Calculated properties

SevenNet-l3i5 (machine-learned potential) gives Hf3Nb4C3N4 (space group Cm, #8) (-1% uniaxial strain along [010]) a strain energy of 1.103 meV per atom and an applied uniaxial stress (σ > 0 for tension) of -3.038 GPa.
PET-OMAD-S (machine-learned potential) predicts that YScAlN3 (space group P3m1, #156) (+2.4% uniaxial strain along [1-100], other dimensions held) has a strain energy of 6.977 meV per atom and an applied uniaxial stress (σ > 0 for tension) of 8.065 GPa.
GFN1-xTB (tight binding) gives InGaAlP3 (space group P3m1, #156) a minimum optical phonon frequency ω_min at the Γ point (imaginary modes negative) of 50.27 cm^-1.
Experimentally, Pt (Fm-3m) has a volume of 15.09 Å³/atom (diffraction). PBE predicts that hcp Pt (space group P6_3/mmc, #194) has a mean atomic volume of 15.7 Å3/atom.
Experimentally, Cs2NaYF6 (Fm-3m) has a = 9.056 Å (cubic elpasolite). LDA predicts that Cs2NaYF6 (space group Fm-3m, #225) has a lattice parameter along the a axis of 8.783 Å, a crystallographic density Dx of 4.819 g/cm^3 and a mean nearest-neighbor separation of 2.346 Å.
rigid-ion Morse (force field) predicts that BaSrTi2O6 (space group P4mm, #99) (+1.2% uniaxial strain along [100]) has a minimum optical phonon frequency ω_min at the Γ point (imaginary modes negative) of 115.8 cm^-1.
MACE-MPA-0 (machine-learned potential) gives Li2SrTa2Te7 (space group I4/mmm, #139) a ΔHf of -0.51 eV per atom.
HSE06@PBE predicts that cubic BSb has a theoretical lowest direct bandgap of 3.695 eV.
In experiments on unstrained SnF2 (P212121), the volume is 18.11 Å³/atom (diffraction). CHGNet 0.3.0 (machine-learned potential) gives SnF2 (space group P4_12_12, #92) (+2% biaxial strain in the (110) plane) a mean atomic volume of 19.4 Å3/atom.
rSCAN gives YNbCoAu (space group Amm2) (at 6 GPa) a density of states N(E) averaged over approximately EF ± 0.2 eV of 0.466 states/eV per atom and a mean magnitude of the group velocity on the Fermi surface of 3.781 10⁵ m/s.
PBE gives W3MoGe2Si6 (space group C2/m) (-2% biaxial strain in the (100) plane) a density of states N(E) averaged over approximately EF ± 0.4 eV of 0.166 states/eV per atom, a strain energy of 18.23 meV per atom and an average in-plane stress (σxx + σyy)/2 (tensile > 0) of -10.64 GPa.
r2SCAN predicts that Yb2SnTiO6 (space group P4/mmm) (on the lattice of Eu2SnTiO6) (remark: 4f levels left out) has a theoretical band gap Eg of 2.03 eV.
Experiment gives unstrained GeTe (rhombohedral ferroelectric, R3m) a highest zone-centre phonon of 127 cm⁻¹ (Raman scattering). PBE gives α-GeTe (+2% biaxial strain in the (0001) plane, other dimensions held) (remark: without LO-TO splitting) a highest Γ-point phonon frequency of 138 cm^-1.
MACE-MPA-0 (machine-learned potential) predicts that La2RuAlO6 (space group Fm-3m, #225) (remark: without LO-TO splitting) has a highest Γ-point phonon frequency of 712 cm^-1.
PBEsol gives TiPd2Mg (space group P4/mmm, #123) (remark: doubtful: the average over energy may be far from the value at the Fermi level itself, and can even change the other way) a density of states N(E) averaged over approximately EF ± 0.2 eV of 0.980 states/eV per atom.
SCAN gives Li4BaN2 (space group I41/amd) (remark: doubtful: it includes the strain energy of another functional's geometry) a ΔHf of -0.52 eV per atom.
PBEsol gives Pb3HfZr2O9 (space group Cmmm, #65) a mean atomic volume of 14.1 Å3/atom.
PBEsol predicts that a sheet of TaMoSeTe3 (remark: doubtful) has a work function of 4.90 eV.
AM05 gives wurtzite SiGe (space group P63mc) a mean atomic volume of 21.5 Å3/atom.
PBE predicts that HfTa2ZrSi4 (space group Pmm2) (-1% biaxial strain in the (001) plane) (remark: doubtful) has a strain energy of 2.561 meV per atom.
MACE-MPA-0+D3(BJ) (machine-learned potential) gives B4N3As (space group P-6m2) (on the lattice of B4N3P) (remark: without LO-TO splitting) a highest Γ-point phonon frequency of 1749 cm^-1.
PBEsol predicts that TaNbO5 (space group P2_1/m, #11) (-4.5% biaxial strain in the (001) plane) has a theoretical lowest direct bandgap of 2.288 eV.
PBE gives LaNbO4 (space group I41/a) (+1% biaxial strain in the (001) plane) a lattice strain Δd/d0 of the (001) planes of -0.882 %.
PBE gives BaPbHf2O6 (space group P4/mmm, #123) (+2.25% biaxial strain in the (110) plane) a theoretical lowest direct bandgap of 3.427 eV.
PET-OMat-S (machine-learned potential) gives GaAlNSb (space group Pm) a bulk modulus of 79 GPa.
PBEsol gives Hf6O (space group P-31c, #163) (+1% biaxial strain in the (0001) plane) a density of states N(E) averaged over approximately EF ± 0.4 eV of 0.607 states/eV per atom, a strain energy of 3.102 meV per atom and an average in-plane stress (σxx + σyy)/2 (tensile > 0) of 2.600 GPa.
LDA (VWN) predicts that BaAl2HfO6 (space group P4/mmm) has a conduction-band effective mass of 0.53 m_0.
PBE+U gives LiCuMnO2 (space group Pnma, #62) a mean atomic volume of 11.3 Å3/atom.
LDA gives MgZnO2 (space group Cm) (+1.5% uniaxial strain along [100], other dimensions held) a conduction-band effective mass of 0.25 m_0.
revPBE predicts that Ti2MnOs (space group Fm-3m, #225) has a density of states N(E) averaged over approximately EF ± 0.2 eV of 0.652 states/eV per atom, a mean magnitude of the group velocity on the Fermi surface of 4.262 10⁵ m/s, a spin polarization near the Fermi level of -34.47 % and a maximum atom-resolved spin moment of 0.732 Bohr magnetons.
Experiment gives CuSe (α, P63/mmc) a formation enthalpy of -39.5 kJ/mol, or -0.205 eV/atom (298.15 K, direct synthesis calorimetry). PET-OMAD-S (machine-learned potential) predicts that CuSe (space group Fm-3m, #225) (remark: doubtful: it includes the strain energy of another functional's geometry) has a ΔHf of -0.08 eV per atom.
PBEsol predicts that Zn2Sn2S3Se (space group Pm, #6) has an average distance from the Zn site to its 6 nearest neighbors of 2.688 Å.